Simulation summary

Calculations on Ta3NbO10 in Pm with DFT (PBEsol) yield a shortest center-to-vertex distance in the Nb coordination polyhedron of 1.884 Å and a largest Nb–ligand distance in the first coordination shell of 2.219 Å. With CHGNet 0.3.0 (machine-learned potential), we obtain for SiC in P3m1 a V/N of 10.5 A^3/atom. In experiments on SiC (R3m), the volume is 10.34 Å³/atom (diffraction). Calculations on InNa<sub>2</sub>AgO<sub>2</sub> in I4mm with DFT (PBEsol) yield a bulk elastic modulus of 40 GPa. Calculations on wurtzite GaSb in P63mc with DFT (PBE) yield a V/N of 30.0 A^3/atom. With MACE-MPA-0 (machine-learned potential), we obtain for CuNi<sub>4</sub>GaSe<sub>8</sub> in F-43m (+0.75% biaxial strain in the (110) plane) a V/N of 19.4 A^3/atom. With DFT (LDA), we obtain for Co<sub>3</sub>Pd<sub>2</sub> in I4/mmm (spins alternating (110) planes) a DOS near E<sub>F</sub> (about ±0.4 eV) of 2.167 states/eV per atom and a largest local spin magnetic moment μ<sub>spin</sub> of 1.372 μ_B. With PBE+U, we obtain for CaMn<sub>2</sub>Al<sub>2</sub>O<sub>7</sub> in C2/c a formation energy from the elements of -2.73 eV per atom. With DFT (PBE), we obtain for Ba<sub>2</sub>MgIrO<sub>6</sub> in Fm-3m (at 20 GPa) (remark: not the ground state) a DOS near E<sub>F</sub> (about ±0.2 eV) of 0.487 states/eV per atom, a spin polarisation in the vicinity of the Fermi level of 18.99 % and a largest local spin magnetic moment μ<sub>spin</sub> of 1.035 μ_B.